Computed values

According to r2SCAN, YbRh2Si2 [I4/mmm] (remark: doubtful) has a lattice parameter c of 9.936 Å. When YbRh2Si2 (I4/mmm) is measured, a = 4.011, c = 9.861 Å (X-ray powder diffraction). According to MACE-MPA-0 (machine-learned potential), I substituting for S (site 1 of 6) in Zn4S3Se [Cm] (1 in 12) has a substitution energy of 1.14 eV. According to PBEsol, a (11-20)-oriented surface of MgPb2Sn2S5 [R3m] (slab thickness = 8.0 Å) has a calculated minimum vertical band gap of 1.295 eV. At the PBEsol level, neutral P_i in GaAl6PAs6 [R3m] (simulation box of 42 atoms) (remark: doubtful: the moment doesn't fit the electron count, so bands are partly filled on this k-mesh) shows a calculated HOMO-LUMO energy gap ΔE_HL of 0.000 eV. At the HSEsol level, a film with its surfaces parallel to the (11-20) planes of Ca2LaAg2Ge2 (slab thickness of about 11 Å, surface indexed in the ordered cell) shows an E_vac − E_F of 3.28 eV. At the PBEsol level, a (110)-oriented surface of La3AuZn2 [P4/mmm] (slab thickness = 10.5 Å) shows an E_vac − E_F of 2.89 eV. At the DD-RSH-CAM level, Al2B3P4As [R3m] shows a calculated maximum bandgap in the neighbourhood of the Fermi energy of 1.171 eV and a calculated HOMO-LUMO energy gap ΔE_HL of 1.171 eV. At the HSE06 level, neutral P_i in Al3PAs2 [I-4m2] (relative to the pure elements, supercell of 30 atoms) (remark: doubtful: it includes the strain energy of another functional's geometry) shows a formation energy E_f of 3.55 eV. According to vdW-DF-C09, Zn_Ga in GaAl5As2Sb4 [P3m1] (on 1 of 4 sublattice sites) (remark: doubtful) has a total spin magnetic moment of the cell of 0.000 μ_B and a largest local spin magnetic moment μ_spin of 0.000 μ_B. At the MACE-MPA-0 (machine-learned potential) level, La3Ni3Ge2 [Cmcm] shows a heat of formation of -0.58 eV atom⁻¹. According to r²SCAN+rVV10, In2HfSe3 [P2_1/m] has a m_e* of 0.54 mₑ. According to HSE12s, Sr3CaCu2Sb2 [P-4m2] has a calculated electronic band gap of 0.29 eV.